Calculated properties

At the PET-OMat-S (machine-learned potential) level, CaTlInPbI6 (R3) shows a B_0 of 15 GPa.
According to DFT (PBEsol), LiNbO3-type O3TiZn (No. 161) has a B_0 of 192 GPa.
According to rVV10, monoclinic Se2SnTe2V (No. 10) (remark: not the ground state) has a B_0 of 36 GPa.
According to r²SCAN+rVV10, TcOF4 (C2/c) has a B_0 of 21 GPa.
At the DFT (LDA) level, orthorhombic S3SnSr (No. 63) shows a B_0 of 65 GPa.
At the BEEF-vdW level, cubic AgV7 (No. 229) shows a B_0 of 173 GPa.
According to SOGGA11, tetragonal H4PdSr2 (No. 139) has a B_0 of 31 GPa.
At the SevenNet-l3i5 (machine-learned potential) level, tetragonal Ag2Cu2Ni3 (No. 107) shows a B_0 of 138 GPa.
According to SevenNet-0 (machine-learned potential), SrCaAu2F8 (I422) has a B_0 of 64 GPa.
According to DFT (r2SCAN), tetragonal AgBr5ClCs2Pb (No. 107) has a B_0 of 26 GPa.
According to PET-OMAD-S+D3(BJ) (machine-learned potential), trigonal Hf4S7Se3Sn (No. 156) has a B_0 of 46 GPa.
According to PET-MAD-S 1.6 (machine-learned potential), monoclinic N3NbPb2 (No. 15) has a B_0 of 50 GPa.
According to MACE-MPA-0 (machine-learned potential), Li5CuO2Te (P4/mmm) has a B_0 of 52 GPa.
At the hybrid DFT (HSE06) level, Au2CuPbTe4 (I-42m) shows a B_0 of 51 GPa.
At the DFT (r2SCAN) level, monoclinic MoPt2Se5Te (No. 8) (remark: doubtful: it relaxed to a cell whose proportions differ from the given one's by over 8%) shows a B_0 of 27 GPa.
According to MACE-MPA-0 (machine-learned potential), IrCoSi (P4/nmm) has a B_0 of 236 GPa.
At the PET-OMat-S (machine-learned potential) level, A-type O3Y2 shows a B_0 of 141 GPa. In experiments on O3Y2 (C-type cubic bixbyite, Ia-3), the bulk modulus is 147 GPa (powder, high-pressure XRD).
According to PET-OMAD-S (machine-learned potential), monoclinic C3HgMg2N6 (No. 12) has a B_0 of 94 GPa.
At the DFT (PBEsol) level, CaPbSeO6 (P312) shows a B_0 of 98 GPa.
According to MACE-MPA-0 (machine-learned potential), rhombohedral Al4Co2Ni (No. 166) has a B_0 of 152 GPa.
At the DFT (r2SCAN) level, rhombohedral In4Ni2Pd (No. 166) shows a B_0 of 95 GPa.
According to DFT (PBEsol), MgCdCu3Ga (P63mc) has a B_0 of 110 GPa.
At the DFT (PBEsol) level, ZrV3 (P4/nmm) shows a B_0 of 134 GPa.
According to hybrid DFT (HSE06), tetragonal Sr3Tl (No. 123) has a B_0 of 17 GPa.